Simulation summary

WMoSe2Te2 [Pm, No. 6], -1% uniaxial strain along [100] | rev-vdW-DF2 | DOS near EF (about ±0.4 eV) 0.299 states/eV per atom | strain-induced change in total energy 1.155 meV/atom | axial stress under uniaxial loading (tensile positive) -1.536 GPa
Mn3SnN [R-3m, No. 166], +2.4% biaxial strain in the (0001) plane, other dimensions held | r²SCAN | DOS near EF (about ±0.4 eV) 0.425 states/eV per atom | maximum site-projected spin moment 3.070 Bohr magnetons [measured: unstrained Mn3SnN (Pm-3m): ordered moment = 2.5 μB (powder, for Mn, 250 K, neutron diffraction)]
Ni2PCl [P4mm, No. 99] | rev-vdW-DF2 | DOS near EF (about ±0.4 eV) 0.848 states/eV per atom
ZrTiSi4 [Pmmn, No. 59], +1% biaxial strain in the (010) plane | PBE | DOS near EF (about ±0.4 eV) 0.280 states/eV per atom | strain-induced change in total energy 2.343 meV/atom | mean biaxial stress (tension positive) 2.329 GPa
Nb2MoReS8 [Pmm2, No. 25], +0.8% uniaxial strain along [100] | PBE+D3(BJ) | DOS near EF (about ±0.4 eV) 0.245 states/eV per atom | strain-induced change in total energy 0.613 meV/atom | axial stress under uniaxial loading (tensile positive) 1.567 GPa
GeBiSbTe4 [C2/m, No. 12], +2% biaxial strain in the (001) plane | r²SCAN (remark: doubtful: the average over energy may be far from the value at the Fermi level itself, and can even change the other way) | DOS near EF (about ±0.4 eV) 0.401 states/eV per atom
TiVGa5 [Pmc21, No. 26] | PBE | DOS near EF (about ±0.4 eV) 0.515 states/eV per atom
Zn3Al2Ge3N8 [Cmm2, No. 35], +2.25% biaxial strain in the (001) plane, other dimensions held | PBE | DOS near EF (about ±0.4 eV) 0.027 states/eV per atom
MoReS4 [P-3m1], at 6 GPa | PBE | DOS near EF (about ±0.4 eV) 0.415 states/eV per atom
BaNi2PAs [P4mm, No. 99], no spin | PBE (remark: doubtful) | DOS near EF (about ±0.4 eV) 0.709 states/eV per atom
MnFe2Ni9 [Cmmm, No. 65], at 9 GPa | LDA | DOS near EF (about ±0.4 eV) 0.974 states/eV per atom | spin polarization near the Fermi level -19.10 % | maximum site-projected spin moment 2.904 Bohr magnetons
lanthanum ditelluride (LaTe2) [P4/nmm, No. 129] | r²SCAN+D3(BJ) | DOS near EF (about ±0.4 eV) 0.183 states/eV per atom
Ti6CN5 [P2/m, No. 10], +3% uniaxial strain along [010], other dimensions held | LAK (remark: doubtful: the average over energy may be far from the value at the Fermi level itself, and can even change the other way) | DOS near EF (about ±0.4 eV) 0.396 states/eV per atom
Mg5Co9P7 [P-6, No. 174], -1% uniaxial strain along [0001] | SCAN | DOS near EF (about ±0.4 eV) 0.600 states/eV per atom
HfW3C2 [P63/mmc], +1% biaxial strain in the (0001) plane | WC | DOS near EF (about ±0.4 eV) 0.751 states/eV per atom | strain-induced change in total energy 3.312 meV/atom | mean biaxial stress (tension positive) 3.976 GPa
Mo2S2SeTe [P3m1, No. 156] | optB86b-vdW | DOS near EF (about ±0.4 eV) 0.080 states/eV per atom
WMo2HfTe8 [Pm, No. 6] | rev-vdW-DF2 | DOS near EF (about ±0.4 eV) 0.481 states/eV per atom
Li2CoMn3O8 [R-3m] | PBE (remark: doubtful) | DOS near EF (about ±0.4 eV) 0.265 states/eV per atom | spin polarization near the Fermi level -94.64 %
Zr4Ni4GeSi3 [Pm, No. 6] | PBEsol | DOS near EF (about ±0.4 eV) 0.486 states/eV per atom
Nb3TiO8 [Cmmm, No. 65], -3% uniaxial strain along [010] | LDA | DOS near EF (about ±0.4 eV) 0.582 states/eV per atom
Ta3Nb3CN5 [Cm, No. 8] | PBEsol | DOS near EF (about ±0.4 eV) 0.271 states/eV per atom
TiMo2SnSe8 [C2/m, No. 12] | GFN1-xTB (tight binding) (remark: doubtful: it relaxed to a cell whose proportions differ from the given one's by over 8%) | DOS near EF (about ±0.4 eV) 0.842 states/eV per atom | shear modulus (VRH average) 18.73 GPa | E_Hill 46.87 GPa
WS3 [P6/mmm] | revPBE | DOS near EF (about ±0.4 eV) 0.521 states/eV per atom
CSi5 [Amm2] | r²SCAN | DOS near EF (about ±0.4 eV) 0.075 states/eV per atom